DFT results

formula	space group	system	theory	result	lab value
α-cristobalite-type carbon dioxide	-	at 9 GPa	GW (G0W0@PBE)	theoretical energy gap 9.71 eV	-
Mg2AgCd	Fm-3m	-	revPBE+D3(BJ)	electronic density of states near the Fermi level (within about 0.2 eV) 0.259 states/eV per atom; average band velocity magnitude at EF 13.03 10⁵ m/s	-
GaAl3N4	Cm	-2.25% biaxial strain in the (001) plane, other dimensions held	HSE06@PBE	theoretical energy gap 5.25 eV	Al0.75Ga0.25N (alloy, wurtzite, P63mc): band gap = 5.25 eV (film, 300 K, deep-UV photoluminescence)
TlGa3AlP5	R3m	-	PET-MAD-S 1.6 (machine-learned potential)	C44 36.65 GPa; VRH Poisson's ratio 0.262; polycrystalline P-wave velocity 5.335 km s⁻¹; vt (polycrystal) 3.030 km s⁻¹; θD from elastic constants 359.8 K	-